PdSi (P213) by PET-OMat-S (machine-learned potential) -> bulk modulus 138 GPa
ordered TiGa0.5Al0.5 (Cmmm) by PBEsol -> bulk modulus 126 GPa
ordered Mg0.5Zn0.5O (P3m1) by rigid-ion Morse (force field) -> bulk modulus 134 GPa
fcc Cu by PBEsol -> bulk modulus 166 GPa [experiment: bulk modulus 142 GPa (isothermal)]
ordered Hf0.5Zr0.5N (P-6m2) by PET-MAD-S 1.6 (machine-learned potential) -> bulk modulus 224 GPa
rocksalt HfN by PBEsol -> bulk modulus 285 GPa [experiment: bulk modulus 306 GPa (rock salt, from single-crystal elastic constants)]
NiTaSi4 (R-3m) by MACE-MPA-0 (machine-learned potential) -> bulk modulus 142 GPa
YOH (Fddd) by PBE -> bulk modulus 102 GPa
Ta2CGe (R-3m) by PET-MAD-S 1.6 (machine-learned potential) -> bulk modulus 165 GPa
WCrCuAl5 (P4/mmm) by SevenNet-l3i5 (machine-learned potential) -> bulk modulus 156 GPa
Al2NiB6 (R-3m) by MACE-MPA-0 (machine-learned potential) -> bulk modulus 220 GPa
SnGa2Co6Mn3 (P-3m1) by MACE-MPA-0 (machine-learned potential) -> bulk modulus 167 GPa
GaAl2As2Sb (P3m1) by r²SCAN -> bulk modulus 65 GPa
ordered NbAs0.25P0.75 (C2) by SevenNet-0 (machine-learned potential) -> bulk modulus 166 GPa
ZnBeTe2 (P3m1) by MACE-MPA-0 (machine-learned potential) -> bulk modulus 55 GPa
Rb2S (Fm-3m), using the K2S cell parameters by LDA -> bulk modulus 40 GPa
ordered NaMg0.5Hg0.5 (P6_3/mmc) by vdW-DF-cx -> bulk modulus 27 GPa
TaHfCSi (R3m) by PET-MAD-S 1.6 (machine-learned potential) -> bulk modulus 179 GPa
hexagonal La2O3 (P-3m1) by MACE-MPA-0 (machine-learned potential) -> bulk modulus 106 GPa [experiment: bulk modulus 113 GPa (powder, high-pressure equation of state)]
Fe4CoMn2Ni (R3m) by MACE-MPA-0 (machine-learned potential) -> bulk modulus 140 GPa
SiC7 (P-43m) by LDA -> bulk modulus 362 GPa
NaCl-type MgTe, initial structure: rock salt by r²SCAN+D3(BJ)-ATM -> bulk modulus 52 GPa
hexagonal GaP by MACE-MPA-0 (machine-learned potential) -> bulk modulus 81 GPa [experiment: GaP (F-43m): bulk modulus 88.8 GPa]
HfGeSi2O8 (Cmm2) by PBEsol -> bulk modulus 253 GPa